{"compound": "In₂RaTe₄", "space_group": "I422", "method": "r²SCAN+rVV10", "atomic volume [A^3/atom]": 38.9}
{"compound": "Cl₂HTi", "space_group": "C2/c", "method": "r²SCAN+U+rVV10", "atomic volume [A^3/atom]": 19.3}
{"compound": "AgSbSr", "space_group": "P6₃/mmc", "method": "r²SCAN", "atomic volume [A^3/atom]": 28.6, "measured": "volume 27.93 Å³/atom (diffraction)"}
{"compound": "Y2Pt", "space_group": "Pnma", "system": "no spin", "method": "r²SCAN", "atomic volume [A^3/atom]": 25.2}
{"compound": "Cu₃La₃Sb₄", "space_group": "I4̄3d", "method": "GGA-PBE", "atomic volume [A^3/atom]": 24.3}
{"compound": "CaO₅PbSi", "space_group": "P1̄", "method": "r²SCAN", "atomic volume [A^3/atom]": 13.1}
{"compound": "Cl₆Cu₂Pb", "space_group": "P2₁", "method": "r²SCAN+rVV10", "atomic volume [A^3/atom]": 24.4}
{"compound": "F₆FeMgMn", "space_group": "P4₂nm", "method": "r²SCAN+U", "atomic volume [A^3/atom]": 12.1}
{"compound": "Cs4BiSbCl12", "space_group": "P4/mmm", "method": "r²SCAN+rVV10", "atomic volume [A^3/atom]": 31.0}
{"compound": "CCl₂F₆Si", "space_group": "P2₁", "method": "r²SCAN+rVV10", "atomic volume [A^3/atom]": 16.7}
{"compound": "F₆LuSb", "space_group": "P2₁/m", "method": "GGA-PBE", "atomic volume [A^3/atom]": 13.6}
{"compound": "MnO₄Rh₂", "space_group": "Fd3̄m", "method": "r²SCAN+U", "atomic volume [A^3/atom]": 11.5}
{"compound": "KSb₃Zn₄", "space_group": "P4/mmm", "method": "r²SCAN", "atomic volume [A^3/atom]": 26.4}
{"compound": "Fe₃Li₃Mn₂O₈", "space_group": "P1", "method": "r²SCAN", "atomic volume [A^3/atom]": 11.4}
{"compound": "walstromite (BaCa₂O₉Si₃)", "method": "r²SCAN", "atomic volume [A^3/atom]": 13.3, "measured": "volume 13.19 Å³/atom (diffraction)"}
{"compound": "CsNaTe", "space_group": "P4/nmm", "method": "HSEsol", "atomic volume [A^3/atom]": 39.1}
{"compound": "lead iodide", "space_group": "P1", "method": "GGA-PBE", "atomic volume [A^3/atom]": 49.4, "measured": "PbI2 (R-3m): volume 41.84 Å³/atom (diffraction)"}
{"compound": "Cs₂Hg₂Pb₅Rh₃", "space_group": "P6/mmm", "method": "r²SCAN", "atomic volume [A^3/atom]": 31.8}
{"compound": "CrLaO₄Sr", "space_group": "I4mm", "method": "r²SCAN+U", "atomic volume [A^3/atom]": 13.3}
{"compound": "BS₃Sc", "space_group": "P2₁", "method": "r²SCANh", "atomic volume [A^3/atom]": 20.3}
{"compound": "BBe₂LiS₄", "space_group": "Pc", "method": "GGA-PBE", "atomic volume [A^3/atom]": 14.8}
{"compound": "CdAl2Se4", "space_group": "R-3m", "method": "r²SCAN", "atomic volume [A^3/atom]": 25.5, "measured": "CdAl2Se4 (I-4): volume 25.20 Å³/atom (diffraction)"}
{"compound": "LiNaO₆Ta₂", "space_group": "I4/mmm", "method": "r²SCAN", "atomic volume [A^3/atom]": 11.3}
{"compound": "BBe₂N₄P", "space_group": "I4̄2m", "method": "r²SCAN", "atomic volume [A^3/atom]": 7.2}